When WZ aluminium arsenide (-1% uniaxial strain parallel to [0001]) is calculated with PBEsol, the average volume per atom is 22.8 Å3/atom. In experiments on unstrained AlAs (F-43m), the volume is 22.67 Å³/atom (diffraction).